Simulation summary

| Formula | Symmetry | System | experiment | Theory | Remark | Conduction-band effective mass [mₑ] |
|---|---|---|---|---|---|---|
| TlLiI2 | P4/mmm | - | - | DFT (PBEsol) | - | 0.49 |
| CdS (cadmium sulfide) | No. 186 | +1% (10-10) biaxial strain | unstrained CdS (wurtzite, zincblende): electron mass 0.21 m_e (300 K) | GLLB-SC | - | 0.17 |
| KO3Br | No. 160 | shear strain of +4.5% between the [0001] and [11-20] directions | - | DFT (PBEsol) | - | 0.73 |
| SrSnO2 (strontium tin oxide) | No. 99 | - | - | DFT-LDA | - | 0.36 |
| SiCO4 | C2221 | -1.2% uniaxial strain along [001] | - | DFT (PBEsol) | - | 0.57 |
| TlF (thallium fluoride) | - | freestanding sheet | - | DFT (PBEsol) | - | 0.35 |
| Ba2BiTaO6 (barium bismuth tantalum oxide) | No. 38 | in the Pb2BiTaO6 lattice | - | DFT-LDA | - | 1.05 |
| HfSnO4 | I41/a | - | - | optB86b-vdW | - | 0.39 |
| beta-magnesium orthosilicate | - | - | - | DFT (PBEsol) | - | 0.39 |
| Sn2CO6 | No. 5 | - | - | DFT-LDA | - | 0.35 |
| ordered BaZr0.5Hf0.5O3 | No. 123 | - | - | DFT-LDA | - | 0.45 |
| Al8P3As5 | Amm2 | - | - | DFT (PBEsol) | - | 0.31 |
| YPbPI2 | P-6m2 | - | - | DFT-LDA | - | 1.01 |
| Al6P5As | No. 156 | - | - | DFT (PBE) | doubtful: the result may have an error that comes from the set-up or the analysis | 0.33 |
| HfZr2SiO8 | No. 38 | in the HfZr2TiO8 lattice | - | r2SCAN meta-GGA | - | 0.80 |
| TiGeO4 | No. 14 | - | - | DFT (PBE) | - | 1.27 |
| GaAlInB5N8 | No. 6 | -2.25% biaxial strain parallel to (001), zero out-of-plane strain | - | DFT (PBEsol) | - | 0.98 |
| BaAg2ZrTe4 (barium silver zirconium telluride) | No. 35 | at 4 GPa | - | DFT (PBE) | - | 0.34 |
| ordered In0.5Al0.5S0.75Se0.25 | No. 6 | - | - | DFT-LDA | doubtful | 0.33 |
| Ba4CaO5 | I4/mmm | +1.6% biaxial strain in the (100) plane, other dimensions held | - | DFT (PBE) | - | 0.53 |
| Sc4Ga3BN8 | No. 6 | - | - | DFT (PBEsol) | - | 0.33 |
| ordered Cd0.4Zn0.6S0.6Se0.4 | No. 160 | -1.6% (0001) biaxial strain | - | WC | - | 0.13 |
| CsSnBrCl2 | P4/mmm | - | - | DFT (PBEsol) | doubtful: the gap is so narrow that the bands may be inverted | 0.06 |
| Sn2GeSiO8 | P3 | - | - | DFT-LDA | - | 0.64 |
| anti-Ruddlesden–Popper Ca4As2O | No. 139 | +2% [001] uniaxial strain, lateral dimensions fixed | - | DFT (PBE) | - | 0.27 |
| LuNbP2I2 | No. 6 | +4.5% biaxial strain parallel to (100), zero out-of-plane strain | - | PBE+D3(BJ) | doubtful | 1.08 |
| ordered Sn0.25Ge0.75O2 | No. 12 | under uniaxial strain of -0.5% in the [001] direction | - | DFT-LDA | - | 0.23 |
| gray selenium | - | +3% (0001) biaxial strain | - | DFT-LDA | doubtful: it relaxed to a cell whose proportions differ from the given one's by over 8% | 0.10 |
| PbAl2ZrO6 (lead aluminum zirconium oxide) | No. 123 | - | - | DFT (PBE) | - | 0.71 |
| ordered Hf0.5Ti0.5O2 | No. 115 | at 9 GPa | - | DFT (PBEsol) | doubtful | 0.98 |
| cubic SrTiO3 | Pm-3m | - | electron mass 1.5 mₑ (a cyclotron mass, at a low temperature, by quantum oscillations, on electron-doped single crystals) | DFT (PBEsol) | - | 0.54 |
| Y3CdAlS7 (yttrium cadmium aluminum sulfide) | No. 173 | +0.75% (0001) biaxial strain | - | DFT (PBE) | - | 0.57 |